When Sc6Ir3RuTl2 [I4mm] is calculated with DFT (r2SCAN), the volume is 18.7 Å³ per atom.
We ran DFT (PBEsol) on In5Al2P4As3 [R3m] and found that its volume is 25.0 Å³ per atom.
When W2MoNi [P4/mmm] is calculated with TM, the volume is 14.5 Å³ per atom.
When GdCuO2 [P6_3/mmc] (at 1.5 GPa) is calculated with rigid-ion Morse (force field) (remark: doubtful: it relaxed to a cell whose proportions differ from the given one's by over 8%), the volume is 15.6 Å³ per atom.
We ran hybrid DFT (HSE06) on MgCd2Zn3O6 [P3m1] and found that its volume is 13.4 Å³ per atom.
When CSi2 [I-4m2] is calculated with DFT (r2SCAN), the volume is 13.0 Å³ per atom.
We ran hybrid DFT (HSE06) on HfZr3Zn4 [Im-3m] and found that its volume is 18.4 Å³ per atom.
When Sr5Se4Te [I4/m] is calculated with DFT (PBEsol), the volume is 31.0 Å³ per atom.
When ZrMoN [P4/nmm] is calculated with r2SCAN+SOC, the volume is 13.5 Å³ per atom.
We ran DFT (PBEsol) on antiperovskite Sc3InN [Pm-3m] (-1.2% uniaxial strain along [110]) and found that its volume is 17.1 Å³ per atom. Measurements on unstrained Sc3InN (Pm-3m) find a volume of 17.60 Å³/atom (diffraction).
We ran hybrid DFT (HSE06) on TaFeCoSi [F-43m] and found that its volume is 12.4 Å³ per atom.
We ran DFT (r2SCAN) on Ta5W3 [P4/mmm] and found that its volume is 17.1 Å³ per atom.